| Compound | Space group | Functional | Average volume per atom [Å³ per atom] | measured |
|---|---|---|---|---|
| LaGeNbSe5 | P4/nmm | r2SCAN+rVV10 | 25.9 | - |
| ScSi2O6 | P2/c | r2SCAN | 13.2 | - |
| LuRu2Si2 | I4/mmm | r2SCAN | 16.1 | volume = 16.06 Å³/atom (diffraction) |
| NaAg5In2Ge2O10 | C2/m | r2SCAN | 13.2 | - |